Calculated properties

Task: estimate the r2SCAN result for YNbCoAu (Amm2) (uniaxial strain ∥ [001]: +0.75%).
Answer: a 3.971 Å, b-axis length 3.375 Å, c 11.24 Å, mass per unit volume 9.650 g cm⁻³, average nearest-neighbor distance 2.655 Å and shortest center-to-vertex distance in the Y coordination polyhedron 2.633 Å

Task: estimate the PBEsol result for TaNb2Co3 (P4/mmm) (alternating spin-up and spin-down (100) planes).
Answer: V/N 14 Å^3/atom

Task: estimate the optB88-vdW result for zirconium triselenide (P21/m) (uniaxial strain ∥ [100]: +1.5%).
Answer: calculated minimum direct band gap 0.694 eV

Q: What does PET-OMat-S (machine-learned potential) give for CoCu (Pmm2) ((001) in-plane biaxial strain of +0.75%)?
A: The V/N is 11 Å^3/atom.

Task: estimate the PBEsol result for lanthanum hexaboride (Pm-3m) (using the SrB6 cell parameters).
Answer: D(E) averaged from about 0.2 eV below to about 0.2 eV above EF 0.133 states/eV per atom

Task: estimate the PBE result for Fe3C2 (I4/mmm).
Answer: V/N 9 Å^3/atom

Task: estimate the PBE result for HfMo2N3 (P-6m2) ((10-10) in-plane biaxial strain of +3%).
Answer: V/N 11 Å^3/atom

Task: estimate the PBEsol result for body-centered cubic elemental thallium.
Answer: D(E) averaged from about 0.2 eV below to about 0.2 eV above EF 0.450 states/eV per atom, Hill shear modulus 7.45 GPa, aggregate Young's modulus Y (VRH) 20.97 GPa, elastic constant C11 41.73 GPa, elastic constant C12 35.36 GPa and elastic constant C44 13.02 GPa
In experiments on Tl (Im-3m), the C11 is 43 GPa (at 523 K, by inelastic neutron scattering), the C12 is 39 GPa (at 523 K, by inelastic neutron scattering) and the C44 is 12 GPa (at 523 K, by inelastic neutron scattering). In experiments on Tl (P63/mmc), the shear modulus is 2.71 GPa. In experiments on Tl (hexagonal, P63/mmc), the Young's modulus is 8.1 GPa.

Task: estimate the MACE-MPA-0 (machine-learned potential) result for pseudocubic cadmium indium selenide ((001) in-plane biaxial strain of +1%).
Answer: strain energy Es 0.761 meV atom⁻¹ and avg. in-plane stress (+ = tension) 0.395 GPa

Task: estimate the LDA result for Ru2N (R-3m).
Answer: V/N 11 Å^3/atom

Task: estimate the SevenNet-0 (machine-learned potential) result for Cs2SeBr6 (Fm-3m).
Answer: ΔEf -1.1 eV per atom

Q: What does r²SCAN+rVV10 give for CaZnGeSb2 (P-6m2)?
A: The mass per unit volume is 4.919 g cm⁻³, the average nearest-neighbor distance is 2.782 Å, the a is 4.311 Å, the c is 17.68 Å and the average nearest-neighbor distance at the 3-coordinate Sb site is 2.690 Å.

Q: What does PET-MAD-S 1.6 (machine-learned potential) give for HfZrSi2 (P21/c) (+1.5% uniaxial strain along [001])?
A: The strain energy Es is 2.478 meV atom⁻¹ and the applied uniaxial stress (σ > 0 for tension) is 3.028 GPa.

Q: What does r2SCAN give for ordered Al0.25Ga0.75As0.25P0.75 (R3m)?
A: The harmonic average of the effective mass of holes over crystal directions is 0.237 m₀.

Q: What does PBE give for TiCu2Al (P4mm)?
A: The lowest optical phonon frequency at Γ (imaginary shown as negative) is 170.3 cm^-1.

Task: estimate the PBEsol result for wurtzite-derived magnesium germanium nitride (+1.5% biaxial strain in (001), no Poisson relaxation).
Answer: average nearest-neighbor distance 1.931 Å, shortest center-to-vertex distance in the N coordination polyhedron 1.865 Å and distance from N to its farthest first-shell neighbor 2.133 Å